Simulation summary

compound, space group, system, theory, remark, result, measured
Si5C3, R3m, uniaxial [0001] strain of -2%, MACE-MPA-0 (machine-learned potential), -, "E_strain 3.550 meV/atom; σ (uniaxial, tension positive) -4.917 GPa", -
MgBi2F8, C2/m, -, PET-MAD-S 1.6+D3(BJ) (machine-learned potential), -, formation energy -2.97 eV/atom, -
Cd2PbSe2S2, Fmm2, -, PBEsol, doubtful: the gap is so narrow that the bands may be inverted, directionally averaged hole effective mass (harmonic mean) 0.093 m_0, -
PbGe5SiC, Pmm2, -, r2SCAN, -, C–neighbour distance averaged over the 4 closest atoms 2.107 Å, -
H3SBr, R3m, uniaxial [1-100] strain of -1.5%, BEEF-vdW, doubtful: it relaxed to a cell whose proportions differ from the given one's by over 8%, "E_strain 0.084 meV/atom; σ (uniaxial, tension positive) -0.154 GPa", -
Rb2InBiI6, R-3, (11-20) plane strained biaxially by -1.2%, r2SCAN, -, volume 48.1 Å³/atom, -
Li2PbGeS4, I-42m, -, WC, -, computed VBM–CBM gap 2.15 eV, band gap 2.41 eV
SnPb2SSe2, P-3m1, -, PBEsol, -, bulk elastic modulus 56 GPa, -
CuAt, F-43m, -, PET-MAD-S 1.6 (machine-learned potential), without LO-TO splitting, ω_max(Γ) 119 1/cm, -
TlBr2I, C2/m, -, rev-vdW-DF2, -, volume 36.8 Å³/atom, -
SrAuIn2Ge, I4mm, uniaxial [110] strain of -0.5%, rVV10, -, "density of states within about 0.2 eV of the Fermi energy 0.286 states/eV per atom; E_strain 0.161 meV/atom; σ (uniaxial, tension positive) -0.313 GPa", -
HfTiMoNi, P4mm, -, r2SCAN, -, density 10.01 g/cm^3; average nearest-neighbour interatomic distance 2.704 Å; a-axis length 3.197 Å; unit-cell parameter c 6.188 Å; avg. NN distance at the Ni site (14 neighbors) 2.916 Å, -